First-principles data

Formula; Symmetry; Case; Theory; Mean atomic volume [A^3/atom]; measured
Ge₃Si₂C; I4̄m2; (001)-plane biaxial strain: +0.5%; PET-MAD-S 1.6 (machine-learned potential); 18.1; -
AuBi; Cmcm; -; r2SCAN; 26.4; -
Ba₂CaSnTe₄; P2/m; -; PET-OMat-S (machine-learned potential); 38.6; -
Nb₉Fe₂Ru; C2/m; -; PET-OMat-S (machine-learned potential); 16.6; -
RhPdCuAl; F4̄3m; (111)-plane biaxial strain: +1%; r2SCAN; 13.4; -
wolframite-type ScNbO4; P2/c; -1% uniaxial strain along [001]; r²SCAN+SOC; 11.6; -
Mg₂CdZnS₄; P4̄m2; -; r2SCAN; 22.5; -
Hf₃In; Pm3̄n; under 6 GPa pressure; r²SCAN+SOC; 20.5; -
OsGa₃; P4₂/mnm; -; PET-OMAD-S (machine-learned potential); 17.7; -
BaRuIrAs₂; I4̄m2; -; LDA; 20.6; -
BaAuGaSn2; I4mm; -; WC; 25.9; -
rhombohedral LaCuO₃; -; under uniaxial strain of -1.2% in the [112̄0] direction; MACE-MPA-0 (machine-learned potential); 11.8; unstrained LaCuO3 (R-3c): volume 11.54 Å³/atom (diffraction)
ZrFePt₂; C2/m; -; PBEsol; 15.1; -
Y₃Zn₂Ga; P3̄m1; -; PET-OMat-S (machine-learned potential); 22.9; -
PdNiAgIn₂; P3m1; under 12 GPa pressure; vdW-DF3-opt1; 16.4; -
HfSnSe4; P-3m1; 1 + 1 superlattice; r²SCAN+D3(BJ); 25.8; -